Computed values

* spinel ZnGa2O4 (Fd-3m): HSEsol static permittivity 10.1; vs experimental value: static permittivity 10.5 (microwave Hakki-Coleman resonator)
* scheelite-type sodium periodate: GGA-PBEsol static permittivity 9.3; vs experimental value: static permittivity 6.3 (scheelite structure, polycrystal, 298 K)